DFT results

At the r2SCAN meta-GGA level, FeSi-type GaPd shows an average volume per atom of 14.8 Å³ per atom. Measurements on GaPd (P213) find a volume of 14.68 Å³/atom (295 K, diffraction).